GGA-PBE run on CsScBr₂Cl (P4/mmm) finished: density of electronic states g(E) within roughly 0.2 eV on either side of the Fermi level = 0.534 states/eV per atom
PET-MAD-S 1.6 (machine-learned potential) run on ordered Si₀.₅Ge₀.₅O₂ (I4₁md), +1% uniaxial strain parallel to [001] finished: strain energy = 1.389 meV per atom, uniaxial tensile stress (negative in compression) = 5.134 GPa
GGA-PBE run on NbFe₆Ge₆ (P6/mmm) finished: maximum local spin moment = 2.070 μ_B [experiment: ordered moment = 2.05 μB (for Fe, 2 K, powder neutron diffraction)]
GW (G₀W₀@PBEsol) run on TiAsCl (P3m1), under biaxial strain of -1% in the (0001) plane finished: calculated E_g (direct) = 1.046 eV
GGA-PBEsol run on CsCdI₂Br (Pmmm), uniaxially strained by +2.4% along [010], zero transverse strain finished: strain energy = 2.866 meV per atom, uniaxial tensile stress (negative in compression) = 1.061 GPa
GGA-PBE run on NbCrN (P4/nmm), -1% biaxial strain in the (001) plane (remark: without LO-TO splitting) finished: highest Γ-point phonon frequency = 579 cm^-1
GGA-PBEsol run on SnPbSi (C2/m) finished: ⟨d_NN⟩ (Pb site, 4-fold coordination) = 3.083 Å
GFN1-xTB (tight binding) run on SnGe₄Si (Imm2) finished: mean atomic volume = 25.2 Å^3/atom
PBE+U run on HgCoAlO₄ (Imma) finished: total magnetic moment per atom = 0.00 Bohr magnetons per atom
GGA-PBE run on InAg₃O₂ (Pmma) (remark: without LO-TO splitting) finished: highest Γ-point phonon frequency = 507 cm^-1
GGA-PBEsol run on Mg2TiGeO6 (R3), -0.8% uniaxial strain along [0001] finished: conduction-band effective mass = 1.36 m₀
GGA-PBE run on monoclinic In₂Ge₂O₇, under biaxial strain of +3.6% in the (010) plane finished: strain energy = 18.64 meV per atom, half-trace of the in-plane stress tensor (compression negative) = 6.344 GPa
GGA-PBEsol run on CdHg3Zn2S6 (P3m1) finished: mean atomic volume = 23.2 Å^3/atom
GGA-PBEsol run on L10 FeNi (P4/mmm) finished: density of electronic states g(E) within roughly 0.2 eV on either side of the Fermi level = 0.636 states/eV per atom, mean Fermi velocity ⟨v_F⟩ = 4.565 10⁵ m/s, spin polarisation in the vicinity of the Fermi level = -31.71 %, maximum local spin moment = 2.533 μ_B, energy per atom referenced to the CuPt-type structure = -65.75 meV per atom [experiment: FeNi (alloy, Fm-3m): ordered moment = 2.6 μB (for Fe, neutron diffuse scattering)]
r²SCAN+D3(BJ) run on BiTeBr (P63mc), on the lattice of BiTeCl (remark: without LO-TO splitting) finished: highest Γ-point phonon frequency = 173 cm^-1 [experiment: BiTeBr (ambient-pressure layered phase, BiTeI type, P3m1): highest zone-centre phonon = 152 cm⁻¹ (single crystal, 300 K, Raman spectroscopy)]
GGA-PBEsol run on Na₆CSe (P6̄m2) finished: mean atomic volume = 22.4 Å^3/atom
rigid-ion Morse (force field) run on MgCo₂O₃ (P3m1) finished: Voigt–Reuss–Hill shear modulus = 31.98 GPa, Young's modulus (Voigt–Reuss–Hill average) = 88.05 GPa, C11 = 183.4 GPa, C12 = 95.03 GPa, C13 = 78.93 GPa, C33 = 199.7 GPa
PBEsol+D3(BJ) run on Mg2SnSiO6 (R3), +3% biaxial strain in the (0001) plane, other dimensions held finished: conduction-band effective mass = 0.35 m₀
PET-OMat-S (machine-learned potential) run on EuGeN₂ (P3m1) finished: formation energy = -0.33 eV atom⁻¹
GGA-PBEsol run on Ga2AlAs3 (Imm2) finished: mean atomic volume = 23.0 Å^3/atom
GGA-PBE run on ZrNbMo₂Si₄ (Pmmm) finished: density of electronic states g(E) within roughly 0.2 eV on either side of the Fermi level = 0.567 states/eV per atom
GGA-PBEsol run on InGa₆As₇ (R3m) finished: lattice constant a = 4.046 Å, cell length c = 69.50 Å, density = 5.348 g/cm³, ⟨d_NN⟩ = 2.460 Å, minimum first-shell coordination distance d_min of As = 2.440 Å, longest As bond length in the first coordination shell = 2.626 Å
GGA-PBEsol run on Ta2O5 (Cm), +3% shear strain between [100] and [010] finished: conduction-band effective mass = 2.37 m₀
rev-vdW-DF2 run on ZnCdPbO3 (P4mm) finished: mean atomic volume = 16.4 Å^3/atom